DFT results

## Ti<sub>6</sub>P<sub>2</sub>O (C2/m, #12)
HISS results
calculated electronic band gap: 0.0 eV

## Cs<sub>2</sub>InCrBr<sub>6</sub> (Fm-3m, #225)
HSE06 results
remark: not the ground state
calculated electronic band gap: 1.7 eV

## Pb<sub>5</sub>H<sub>10</sub>N<sub>2</sub>Te<sub>2</sub> (C2/c, #15), external pressure of 6 GPa
rVV10 results
calculated electronic band gap: 0.5 eV

## Li5NBr2 (Immm), -1.5% biaxial strain in the (001) plane
HSE06 results
calculated electronic band gap: 3.5 eV

## 6R-TaSe<sub>2</sub>, (0001) in-plane biaxial strain of +1%
HSEsol results
calculated electronic band gap: 0.0 eV
expt.: unstrained TaSe2 (P63/mmc): band gap 0 eV (a metal, no gap)

## CoPtPd<sub>2</sub> (Pmm2, #25)
PBEsol results
calculated electronic band gap: 0.0 eV

## ZrNbO4 (I-4m2)
EV93 results
calculated electronic band gap: 0.0 eV

## cubic SrNbO<sub>3</sub>, external pressure of 10 GPa
HSE06 results
calculated electronic band gap: 0.0 eV

## Sr<sub>3</sub>NiAs<sub>2</sub>O<sub>9</sub> (P-3m1, #164)
r²SCAN-L results
calculated electronic band gap: 0.0 eV

## CuNi5Sb2 (I4/mmm)
PBEsol+DMFT results
calculated electronic band gap: 0.0 eV

## LaP (Fm-3m, #225), constrained to the AmP lattice
PBEsol+SOC results
calculated electronic band gap: 0.0 eV

## Ba3CaRu2Se9 (P-3m1)
HSE06 results
calculated electronic band gap: 0.0 eV

## C20H16Br2 (P-1), +1.6% biaxial strain in the (001) plane
rVV10 results
calculated electronic band gap: 2.9 eV

## AgAlGeO<sub>4</sub> (I-4, #82), (001) in-plane biaxial strain of -1.2%
PBEsol results
calculated electronic band gap: 0.7 eV

## Pb<sub>2</sub>GeO<sub>4</sub> (Pnma, #62)
HSE06 results
calculated electronic band gap: 4.0 eV

## Fe5Pt4Mn (Pmmm)
PBEsol+DMFT results
calculated electronic band gap: 0.0 eV